| Crystal | Space group | Case | Theory | Remark | Result | lab value |
|---|---|---|---|---|---|---|
| Al2GaPt9 | #164 | - | DFT-HSE06 | - | lowest Γ-point phonon frequency excluding acoustic modes (imaginary reported as negative) 45.59 1/cm | - |
| Al3CNi8 | #89 | - | DFT-HSE06 | - | DOS within ~0.4 eV of EF 0.370 states/eV per atom | - |
| Mg2Pd | #139 | - | DFT-r2SCAN | - | mass density 4.840 g/cc; mean nearest-neighbour distance 2.730 Å; unit cell dimension a 3.243 Å; c-axis length 10.11 Å; mean bond length between the Mg site and its 14 nearest neighbours 3.061 Å | - |
| GaIr2Ta | #123 | - | DFT-PBEsol | - | electrical resistivity at 300 K 8.2 uOhm cm | - |
| Hg2MgS3 | #156 | - | TASK | - | hole effective mass mh* harmonically averaged over directions 0.357 mₑ | - |
| Ba2CuZnAl2 | P-6m2 | - | DFT-PBEsol | - | electrical resistivity at 300 K 65.0 uOhm cm | - |
| La3S6Sc | #156 | - | DFT-HSE06 | doubtful | CBM effective mass 1.26 mₑ | - |
| BiIn2SbTe6 | #6 | ε_biax = +3% in the (001) plane | HSE06+D3(BJ) | - | calculated bandgap energy 0.52 eV | - |
| rhombohedral barium bismuth oxide | #148 | ε_biax = +2.25% in the (11-20) plane | DFT (LDA) | - | atomic volume 16.5 Å³ per atom | unstrained BaBiO3 (R-3): volume 16.52 Å³/atom (diffraction) |
| Al2InN2P | #8 | - | DFT-r2SCAN | - | atomic volume 15.2 Å³ per atom | - |
| cubic perovskite potassium metatantalate | - | +2.4% [001]/[110] shear strain | PET-OMat-S (machine-learned potential) | - | E_strained − E_unstrained 2.320 meV per atom; shearing stress 2.352 GPa | - |
| YSeF (yttrium selenide fluoride) | #186 | - | DD-r2SCANH | - | calculated lowest direct bandgap 4.484 eV | - |
| AlN2Nb4Zn | #187 | - | DFT-r2SCAN | - | calculated bandgap energy 0.00 eV | - |
| Li2BaTe2 | I4/mmm | - | DFT-PBEsol | - | bulk modulus B0 33 GPa | - |
| S2Se2SiSn | #5 | - | DFT-r2SCAN | - | CBM effective mass 0.88 mₑ | - |
| Ca4FeN2NiPt2 | #139 | ε_biax = +0.8% in the (001) plane | DFT-r2SCAN | - | atomic volume 17.8 Å³ per atom | - |